According to r²SCAN+rVV10, Fr2LiAsS4 (space group No. 36) has a formation energy of -1.03 eV/atom.
At the r²SCAN level, CsTlGeO4 (space group No. 11) shows a formation energy of -1.46 eV/atom.
At the r²SCAN level, Nb3Rh4Cu (space group No. 51) shows a formation energy of -0.40 eV/atom.
According to r²SCAN+rVV10, C9H10Br3NO (space group P-1) has a formation energy of -0.10 eV/atom.
According to r²SCAN, Ca4Zn3Sn (space group R-3m) has a formation energy of -0.37 eV/atom.
According to r²SCAN, Ti6ZnGa2 (space group No. 12) has a formation energy of -0.29 eV/atom.
At the r²SCAN level, CaLaCuSi3 (space group Fmmm) shows a formation energy of -0.66 eV/atom.
At the r²SCAN level, Ca2PdCu (space group No. 225) shows a formation energy of -0.34 eV/atom.
At the r²SCAN level, La6Zn2Al (space group No. 71) shows a formation energy of -0.20 eV/atom.
According to r²SCAN, Ti2Mn2CoRhGe2 (space group No. 115) has a formation energy of -0.42 eV/atom.
According to r²SCAN, La5AgSn2 (space group No. 139) has a formation energy of -0.51 eV/atom.
At the r²SCAN level, Ca2ZnN2 (space group No. 12) shows a formation energy of -0.77 eV/atom. Experiment gives Ca2ZnN2 (I4/mmm) a formation enthalpy of -379 kJ/mol, or -0.785 eV/atom (298 K, calorimetry).
At the r²SCAN+rVV10 level, RaSn2Cl6 (space group No. 12) shows a formation energy of -1.76 eV/atom.
At the r²SCAN level, Zr2Sn (space group No. 194) shows a formation energy of -0.53 eV/atom.
At the r²SCAN level, Pt3B2 (space group R-3c) shows a formation energy of -0.25 eV/atom.
At the r²SCAN+U level, ZnNiGeO4 (space group No. 91) shows a formation energy of -1.69 eV/atom.